DFT results

At the PBEsol+SOC level, EuCo4P3 (space group P4/mmm) shows a magnetization M of 0.85 Bohr magnetons per atom. According to MVS, Ta2MoPd9 (space group P4/mmm) has a magnetization M of 0.35 Bohr magnetons per atom. At the LAK level, Ir2CoNiAl4 (space group P4mm) shows a magnetization M of 0.14 Bohr magnetons per atom. At the SCAN level, MnCo2 (space group Fd-3m) (lattice fixed to that of TiCo2) shows a magnetization M of 2.42 Bohr magnetons per atom. At the PBEsol+SOC level, Fe6BGe2 (space group P-62m) shows a magnetization M of 1.39 Bohr magnetons per atom. According to DFT (PBEsol), HfCo2Ni2In3 (space group P-4m2) has a magnetization M of 0.12 Bohr magnetons per atom. At the r2SCAN meta-GGA level, NiFe3O6 (space group Cmmm) shows a magnetization M of 0.52 Bohr magnetons per atom. At the r2SCAN+SOC level, PrNiSi (space group P4/nmm) (remark: 4f moments left out) shows a magnetization M of 0.01 Bohr magnetons per atom. At the GAM level, Eu2H3Cl (space group P-3m1) shows a magnetization M of 2.33 Bohr magnetons per atom. At the r2SCAN meta-GGA level, La3TiAl2O9 (space group P-3m1) (at p = 6 GPa) shows a magnetization M of 0.07 Bohr magnetons per atom. According to OFR2, CaCoO2 (space group P4/mmm) (at p = 4 GPa) has a magnetization M of 0.38 Bohr magnetons per atom. According to MS2, D03 Fe3Ge (+0.5% [111] uniaxial strain) has a magnetization M of 1.50 Bohr magnetons per atom. Experiment gives unstrained Fe3Ge (Fm-3m) a saturation moment per atom of 1.323 μB (saturation magnetisation). At the r2SCAN meta-GGA level, Ti2Pd5Cu (space group I4/mmm) (lattice fixed to that of Mn2Pd5Cu) shows a magnetization M of 0.15 Bohr magnetons per atom. According to TASK, SmHO2 (space group P2_1/m) has a magnetization M of 1.25 Bohr magnetons per atom. At the r2SCAN meta-GGA level, NdSiO (space group C2/m) (remark: not the ground state) shows a magnetization M of 0.00 Bohr magnetons per atom. At the DFT-LDA level, MoCo2Al (space group Fm-3m) shows a magnetization M of 0.46 Bohr magnetons per atom. At the DFT (PBEsol) level, Co5Pt2Pd (space group R3m) (ferromagnetically ordered) shows a magnetization M of 1.21 Bohr magnetons per atom. At the vdW-DF-cx level, inverse Heusler Mn2CoGe shows a magnetization M of 0.75 Bohr magnetons per atom. When it is measured, the saturation moment per atom is 0.7475 μB (polycrystal, 5 K, SQUID). At the LDA (VWN) level, VS (space group F-43m) shows a magnetization M of 1.10 Bohr magnetons per atom. At the HSE06 hybrid DFT level, TiPdNi2Ge2 (space group P4mm) shows a magnetization M of 0.34 Bohr magnetons per atom. At the DFT (PBEsol) level, RhNi3Cu4 (space group I4/mmm) shows a magnetization M of 0.17 Bohr magnetons per atom. At the DFT (PBEsol) level, Pu2Au2In (space group P4/mbm) (remark: not the ground state) shows a magnetization M of 2.23 Bohr magnetons per atom. According to DFT-LDA, double perovskite Sr2CrSbO6 (space group C2/m) (up-up-down spin configuration) has a magnetization M of 0.10 Bohr magnetons per atom. According to DFT (PBEsol), CrRh4NiAl2 (space group P4/mmm) has a magnetization M of 0.44 Bohr magnetons per atom. At the PBEsol+SOC level, Heusler TaCo2Al (biaxially strained by -1% in the (001) plane) (remark: doubtful: the smearing may have much effect on the result) shows a magnetization M of 0.47 Bohr magnetons per atom. In experiments on unstrained TaCo2Al (Fm-3m), the saturation moment per atom is 0.375 μB. At the r2SCAN meta-GGA level, alpha-MnMoO4-type CrVO4 (at p = 4.5 GPa) shows a magnetization M of 0.50 Bohr magnetons per atom. At the DFT (PBEsol) level, Co7GeSi6 (space group P4/mmm) shows a magnetization M of 0.24 Bohr magnetons per atom. According to PBEsol+SOC, WCr2PtC (space group P4/mmm) (biaxially strained by +1% in the (001) plane) has a magnetization M of 0.00 Bohr magnetons per atom. According to rev-vdW-DF2, RhSeSO8 (space group Cm) (at p = 8 GPa) has a magnetization M of 0.09 Bohr magnetons per atom. At the OFR2 level, orthorhombic CuGeO3 (space group Pmma) (+1.5% shear strain between [001] and [100]) (remark: doubtful: the run may have ended in a false, metastable or unconverged electronic or spin state) shows a magnetization M of 0.10 Bohr magnetons per atom. According to AM05, Fe3Pd4Si (space group I4/mmm) (remark: not the ground state) has a magnetization M of 0.00 Bohr magnetons per atom. At the r2SCAN meta-GGA level, UFe2P2 (space group P4/nmm) (remark: doubtful: the cell isn't fully relaxed) shows a magnetization M of 0.66 Bohr magnetons per atom.